DFT results

| formula | space group | system | functional | result | lab value |
|---|---|---|---|---|---|
| KNb₃O₈ | Cmcm | - | r2SCAN+rVV10 | bulk elastic modulus 73 GPa | - |
| HgIn₂Te₄ | C2/m | - | r2SCAN+rVV10 | D_calc 6.42 g/cm³; signed distance to the hull of all other phases (positive above) 57 meV per atom; E_coh 2.61 eV/atom | HgIn2Te4 (phase not stated): density = 6.3 g/cm³ |
| CaLa₃V₄O₁₂ | P-42m | - | r2SCAN | ΔHf -3.22 eV/atom | - |
| Tl₄Mn₃Cl₁₂ | Im-3m | - | r2SCAN | ΔHf -1.36 eV/atom | - |
| CoF2 | P42/mnm | - | r2SCAN+U | net magnetic moment μ 0.00 μB per atom | - |
| Ni₃Ge₂Si | P6₃/mmc | - | r2SCAN | ΔHf -0.27 eV/atom | - |
| RhI₃ | C2/m | - | HSE06 | calculated smallest direct band-gap energy Eg,dir 2.01 eV | optical gap = 1.2 eV (powder) |
| NaLu₂NbO₆ | Pc | - | HSE06 | net magnetic moment μ 0.00 μB per atom | - |
| Th₂TeI₂ | R-3m | - | optB86b-vdW | ΔHf -1.06 eV/atom | - |
| Sr4SiI4 | C2/m | - | HSE06 under pressure (with r2SCAN+rVV10's cells and pressures) | derivative of the minimum direct HSE06 bandgap with respect to ln V 3.43 eV | - |
| SiI₂Cl | C2/m | - | rev-vdW-DF2 | net magnetic moment μ 0.00 μB per atom | - |
| Li2GeTeO6 | C2 | - | r2SCAN | net magnetic moment μ 0.00 μB per atom | - |
| Ti₂VRu₂PdSb₃ | Imm2 | without spin polarization | r2SCAN | G-modulus 56 GPa; E 149 GPa | - |
| CrNbVO₆ | P4₂nm | - | r2SCAN | average volume per atom 10.4 Å³/atom | - |
| Ti2Ta2VC5 | I4/mmm | - | r2SCAN | G-modulus 218 GPa; E 525 GPa | - |
| CsCoBr₃ | P6₃/mmc | - | PBE | average volume per atom 32.8 Å³/atom | - |
| NiO(OH) | P2₁/m | - | r2SCAN+U | net magnetic moment μ 0.25 μB per atom | - |
| Ba₂Sr₂Fe₃O₈ | I4/mmm | - | r2SCAN | D_calc 5.69 g/cm³; signed distance to the hull of all other phases (positive above) 17 meV per atom; E_coh 5.37 eV/atom | - |
| TlAs3O8 | P-3 | - | r2SCANh | net magnetic moment μ 0.00 μB per atom | - |
| KCu2Mo2Cl9 | R32 | - | r2SCAN | calculated smallest direct band-gap energy Eg,dir 1.94 eV | - |
| Pd₂CdIn | Fm-3m | - | r2SCAN | net magnetic moment μ 0.00 μB per atom | - |
| Ca₂YCuS₄ | C2/m | - | HSE06 | calculated smallest direct band-gap energy Eg,dir 2.17 eV | - |
| Eu₂MgH₆ | P-3m1 | - | HSE06 | calculated band gap Eg 1.73 eV | - |
| Ag₃Ni₂F₇ | Amm2 | start: HSE06 | spin-polarised G0W0@HSE06 (with PBE+U's spin-orbit coupling added) | HSE06+G0W0 band gap with spin-orbit coupling 4.60 eV; CBM spin splitting (G0W0+SOC, HSE06 starting point) 0.00 eV; HSE06+G0W0+SOC energy of the lowest empty d level relative to the conduction band minimum 2.78 eV | - |